orthorhombic AlGaBP3 (C222_1) by MACE-MPA-0 (machine-learned potential) → elastic Debye temperature θ_D 477.6 K
Al2AsSb (P3m1) by DFT-PBE → elastic Debye temperature θ_D 319.0 K
trigonal TaVN2 (P-3m1) by DFT (LDA) → elastic Debye temperature θ_D 701.5 K
Na6SbBi (P-6m2) by DFT-r2SCAN → elastic Debye temperature θ_D 214.3 K
tetragonal NaInO (P4/mmm) by MACE-MPA-0 (machine-learned potential) → elastic Debye temperature θ_D 352.5 K
rock-salt InN (Fm-3m) by DFT-PBE → elastic Debye temperature θ_D 478.5 K; vs expt.: InN (P63mc): Debye temperature = 660 K (calorimetric, fit over narrow temperature range, heat capacity Debye fit)
orthorhombic GaIn2Sb2As (Imm2) by DFT-r2SCAN → elastic Debye temperature θ_D 235.6 K
GaAs (P63/mmc) by SevenNet-0 (machine-learned potential) → elastic Debye temperature θ_D 118.2 K; vs expt.: GaAs (F-43m): Debye temperature = 345 K (calorimetric, low-temperature T^3 limit of the heat capacity)
HfZr (R-3m) by PET-OMat-S (machine-learned potential) → elastic Debye temperature θ_D 218.6 K
KAgMnS2 (I-4m2) by DFT-PBEsol (remark: not the ground state) → elastic Debye temperature θ_D 217.2 K
zinc-blende NiN by DFT-PBEsol → elastic Debye temperature θ_D 347.6 K
trigonal Al3GaSc2N6 (P3m1) by DFT (LDA) → elastic Debye temperature θ_D 924.8 K
tetragonal HgNi2Si (P4/mmm) by DFT-PBE → elastic Debye temperature θ_D 278.7 K
θ-Al2O3 (C2/m) by DFT-PBEsol → elastic Debye temperature θ_D 836.2 K; vs expt.: Al2O3 (α-Al2O3 (trigonal), R-3c): Debye temperature = 1025.7 K (single crystal, 300 K, from elastic constants, from Hill average moduli, resonance)
hexagonal PdS (P6_3mc) by MACE-MPA-0 (machine-learned potential) (remark: doubtful: it relaxed to a cell whose proportions differ from the given one's by over 8%) → elastic Debye temperature θ_D 124.5 K
In3GaAs4 (Amm2) by DFT-PBEsol (remark: doubtful) → elastic Debye temperature θ_D 247.5 K
orthorhombic ordered Hf0.75Zr0.25N (Cmmm), on the lattice of Hf3TiN4 by r²SCAN+D3(BJ)-ATM → elastic Debye temperature θ_D 567.2 K
face-centered cubic Ni by DFT-PBEsol → elastic Debye temperature θ_D 516.1 K; vs expt.: Debye temperature = 390 K (fcc)
rock-salt CdS by optB88-vdW → elastic Debye temperature θ_D 305.3 K; vs expt.: CdS (wurtzite, P63mc): Debye temperature = 219 K (0 K)
tetragonal ordered PbHf0.5Ti0.5O3 (P4mm) by r²SCAN+rVV10 → elastic Debye temperature θ_D 351.1 K
Sn2GeSi (P21/m) by MACE-MPA-0 (machine-learned potential) → elastic Debye temperature θ_D 213.6 K
orthorhombic CoTh2N3 (Immm) by MACE-MPA-0 (machine-learned potential) → elastic Debye temperature θ_D 367.5 K
rhombohedral InSc2YN4 (R3m) by DFT-PBE → elastic Debye temperature θ_D 614.6 K
orthorhombic ordered Sn1.5Ge1.5N4 (Imm2) by PET-OMat-S+D3(BJ) (machine-learned potential) → elastic Debye temperature θ_D 598.8 K